Computed values

According to DFT (r2SCAN), the tantalum niobium molybdenum silicide TaNbMoSi6 (P2/m) has a ΔE_f of -0.42 eV atom⁻¹.
At the hybrid DFT (HSE06) level, tetragonal In2S3 shows a ΔE_f of -0.68 eV atom⁻¹. When it is measured, the formation enthalpy is -85 kcal/mol (298 K).
At the DFT (r2SCAN) level, the gallium titanium nitride GaTi3N2 (P63/mmc) shows a ΔE_f of -1.52 eV atom⁻¹.
According to DFT (r2SCAN), the magnesium tantalum oxide MgTa3O8 (Immm) has a ΔE_f of -3.04 eV atom⁻¹.
According to DFT (r2SCAN), Al2SiO5 (Pnnm) has a ΔE_f of -3.21 eV atom⁻¹. When it is measured, the formation enthalpy is -2592 kJ/mol (298 K, NIST-JANAF thermochemical tables).
At the DFT (r2SCAN) level, the magnesium beryllium oxide MgBe3O4 (P63mc) shows a ΔE_f of -2.87 eV atom⁻¹.
At the hybrid DFT (HSE06) level, Al2GeO5 (Pnnm) shows a ΔE_f of -2.62 eV atom⁻¹.
At the DFT (r2SCAN) level, the rubidium rhenium oxide Rb4Re2O9 (P1) shows a ΔE_f of -1.98 eV atom⁻¹.